First-principles data

HSE gives neutral antisite Pb on the Se sublattice (Pb_{Se}) (site 2 of 5) in Pb₂Sn₄Se₅Te [P3m1] (cell size N_atoms = 36) (remark: doubtful: the cells may differ in a second way, such as a distortion that only some of them made, so their differences needn't come from the stated change) a computed gap between filled and empty levels of 0.064 eV.
LDA predicts that a neutral F vacancy (V_{F}) in K₃NaP₂O₆F₂ [P-3m1] (42-atom supercell, referenced to the pure elements) (remark: doubtful: it includes the strain energy of another functional's geometry) has a formation energy of 5.67 eV.
HISS+SOC gives Ti₂TaMo₂ intermetallic [R-3m] a density of states within about 0.2 eV of the Fermi level of 0.672 states/eV per atom.
GGA-PBEsol predicts that K at the Ba position (K_{Ba}) in cubic perovskite BaFeO₃ (1 out of 8) has a density of states within about 0.4 eV of the Fermi level of 0.259 states/eV per atom, a net spin moment of the cell of 28.3 μB and a largest spin moment on one atom of 2.757 μB.
GGA-PBEsol predicts that Pd₂Hf₃Si₄ (palladium hafnium silicide) [C2/m] has a volume of 16.0 Å³/atom.
MEAM (force field) gives Pt3Cu4 [I4/mmm] a shear modulus (Hill average) of 55.26 GPa, a Young's modulus (Hill average) of 150.2 GPa, an elastic constant C11 of 277.1 GPa, an elastic constant C12 of 153.6 GPa, an elastic constant C13 of 150.0 GPa and an elastic constant C33 of 185.9 GPa.
r2SCAN-L predicts that Ga at the Hg position (Ga_{Hg}) in HgSbTeI [Cm] (1 out of 6) (remark: doubtful: it includes the strain energy of another functional's geometry) has a substitution energy of 0.42 eV.
HSE gives Nb₂V₂B₃ (niobium vanadium boride) [C2/m] a density of states within about 0.4 eV of the Fermi level of 0.283 states/eV per atom.
r²SCAN gives Sc at the Ti position (Sc_{Ti}) (site 1 of 2) in hexagonal BaTiO₃ (1 out of 6) (remark: doubtful: the cell's symmetry or starting geometry may have kept it from a lower structure) a mean distance from the doped site to its 6 nearest neighbours of 2.098 Å.
HSE06+D3(BJ) predicts that Ta at the Hf position (Ta_{Hf}) (site 1 of 3) in Hf₃VS₈ (hafnium vanadium sulfide) [P2/m] (1 out of 6) has a density of states within about 0.4 eV of the Fermi level of 0.176 states/eV per atom, a spin polarisation near the Fermi level of 42.15 %, a net spin moment of the cell of 2.431 μB and a largest spin moment on one atom of 1.325 μB.
optB86b-vdW gives the (010) surface plane of Nb₅Te (niobium telluride) [Cmmm] (film thickness 20.6 Å) a density of states within about 0.2 eV of the Fermi level of 0.916 states/eV per atom.
HSE predicts that the (100) surface plane of Cu₂SnS₃ (copper tin sulfide) [Cmc2₁] (film thickness 11.4 Å) has an ionization energy of 5.59 eV. Experiment gives Cu2SnS3 (Cc) an ionisation energy of 5.18 eV (powder, photoemission yield spectroscopy).
rVV10 predicts that Bi₂STeI₂ [Pm] has a lowest optical phonon at the zone centre (negative if imaginary) of 37.68 cm⁻¹.
GGA-PBEsol gives Fe at the Co position (Fe_{Co}) (next to 9 Co and 3 Cu) in Co₃Ni₃Cu intermetallic [R3m] (dopant: Fe, 8.33%) a density of states within about 0.4 eV of the Fermi level of 1.118 states/eV per atom, a spin polarisation near the Fermi level of -54.13 %, a net spin moment of the cell of 26.44 μB and a largest spin moment on one atom of 2.458 μB.
GGA-PBEsol gives Zr5Ni2 [C2/c] (remark: without LO-TO splitting) a highest zone-center phonon frequency of 236 cm-1.
GGA-PBEsol predicts that the (10-10) surface plane of Hf₃Au₂CuAl₃ intermetallic [P-62m] (film thickness 11.6 Å) has a computed band gap of 0.00 eV.
PET-OMAD-S (machine-learned potential) predicts that a neutral Ca interstitial in Ca6RhPt [Amm2] (24-atom cell, from the pure elements) has a formation energy of 2.20 eV.
GGA-PBEsol gives the (010) surface plane of Ba₇Sb₄O [C2/m] (film thickness 8.5 Å) an electron affinity of 2.48 eV.
HSE predicts that CsKS (cesium potassium sulfide) [P4/nmm] has a formation energy of -1.12 eV/atom.
LDA gives the (11-20) surface plane of CaMn₂Sb₂ (calcium manganese antimonide) [P-3m1] (film thickness 6.3 Å) (remark: not the ground state) a work function of 3.84 eV.
rev-vdW-DF2 predicts that YAgAl₂ intermetallic [C2/m] has a density of states within about 0.4 eV of the Fermi level of 0.521 states/eV per atom.
BEEF-vdW gives SnGeAs4Te8 [C2/m] a volume of 30.4 Å³/atom.
r2SCAN+SOC predicts that a neutral Te vacancy (V_{Te}) (next to 3 Cd and 1 Hg) in Cd₅HgSe₄Te₂ [Cm] (36-atom supercell, referenced to the pure elements) (remark: doubtful: it includes the strain energy of another functional's geometry) has a formation energy of 1.89 eV.
r²SCAN predicts that a neutral Mn vacancy in Ca2MnO4 [Cmce] (28-atom cell) (remark: not the ground state) has a mean outward shift of the defect site's first shell of neighbours of 0.102 Å and a largest shift of a host atom of 0.234 Å.